First-principles data

[PET-MAD-S 1.6 (machine-learned potential)] AlSbP2Br2 (P2/m), at 4 GPa: atomic volume = 22.2 Å³/atom
[LDA] Sc2Ge2Se5 (P-3m1): formation enthalpy = -1.01 eV/atom
[HSE06] Y2MnNiO6 (P-6m2): net magnetic moment μ = 0.46 μ_B/atom; vs experiment: Y2MnNiO6 (P21/c): saturation moment per atom 0.485 μB (polycrystal, magnetisation at 5 K and 5 T)
[PBE] chalcopyrite lithium gallium telluride (I-42d): CBM effective mass = 0.24 m_0
[PBE] Sn3ZnO4, 2D slab, +3% biaxial strain in its plane: reciprocal of the direction-averaged inverse hole effective mass = 3.090 m_0
[PET-OMat-S (machine-learned potential)] zincblende SiGe, at 2 GPa: atomic volume = 21.4 Å³/atom
[vdW-DF-cx] Ta2Zr3C5 (P-6m2): average DOS within approximately ±0.2 eV of the Fermi level = 0.558 states/eV per atom
[PBE] BaSrHfZrO6 (F-43m), -1% biaxial strain in the (001) plane: E_strained − E_unstrained = 3.574 meV/atom, mean in-plane stress (negative in compression) = -3.739 GPa
[PBEsol] Sb2TlP3 (P-6m2): average DOS within approximately ±0.2 eV of the Fermi level = 0.569 states/eV per atom
[RPBE] SiO2 (silica) (Pna2_1), +1.6% uniaxial strain along [001]: computed band-gap energy = 5.85 eV; vs experiment: unstrained SiO2 (phase not stated): band gap 9.0 eV (300 K)
[PET-OMAD-S (machine-learned potential)] TlSbSe2 (R-3m): atomic volume = 27.4 Å³/atom; vs experiment: TlSbSe2 (Cmmm): volume 28.21 Å³/atom (diffraction)
[HSE06] Hf2ZrSiO8 (I-4m2), -0.75% biaxial strain in the (001) plane: computed band-gap energy = 5.87 eV
[r2SCAN] MgNi2O3 (P-3m1), -3% biaxial strain in the (0001) plane: largest on-site spin moment = 1.663 μ_B
[PBEsol] CaCu3Zn2 (Cmmm): average DOS within approximately ±0.2 eV of the Fermi level = 0.445 states/eV per atom
[LDA] HfSi2 (Fddd): atomic volume = 15.5 Å³/atom; vs experiment: HfSi2 (Cmcm): volume 16.23 Å³/atom (diffraction)
[PBEsol] theta-alumina, -3% biaxial strain in the (001) plane: lattice constant a = 11.46 Å, b lattice parameter = 2.832 Å, unit-cell parameter c = 5.753 Å, crystal density = 3.742 g cm⁻³, mean nearest-neighbour distance = 1.778 Å, d_min(Al–first shell) = 1.744 Å; vs experiment: Al2O3 (C2/m): a = 11.854, b = 2.904, c = 5.622 Å (neutron powder diffraction, on the paper's own axes); unstrained Al2O3 (θ, C2/m): density 3600 kg/m³ (approximate value)
[r2SCAN] Mn2PCl (R-3m) (remark: not the ground state): net magnetic moment μ = 1.63 μ_B/atom
[rVV10] SbNbS4 (P-6m2): average DOS within approximately ±0.2 eV of the Fermi level = 0.729 states/eV per atom, G_Hill = 15.90 GPa, Young's modulus E in the Hill approximation = 42.56 GPa, elastic constant C11 = 129.2 GPa, elastic constant C12 = 45.35 GPa, elastic constant C13 = 16.19 GPa
[GFN1-xTB (tight binding)] β-Ga2O3 (C2/m), +3% biaxial strain in the (001) plane: E_strained − E_unstrained = 15.14 meV/atom, mean in-plane stress (negative in compression) = 6.948 GPa
[r2SCAN+rVV10] Fe2SeTe (P4mm), -3.6% biaxial strain in the (001) plane: net magnetic moment μ = 1.17 μ_B/atom
[SCAN] CsLiO (P6_3/mmc): CBM effective mass = 0.49 m_0
[RPBE] GeSi3 (Cm), -2% uniaxial strain along [001]: CBM effective mass = 0.27 m_0
[SevenNet-0 (machine-learned potential)] rock-salt GaAs (Fm-3m): B0 = 70 GPa; vs experiment: GaAs (F-43m): bulk modulus 74.9 GPa (300 K)
[MACE-MPA-0 (machine-learned potential)] t-hafnium oxide: atomic volume = 11.3 Å³/atom; vs experiment: HfO2 (P21/c): volume 11.53 Å³/atom (diffraction)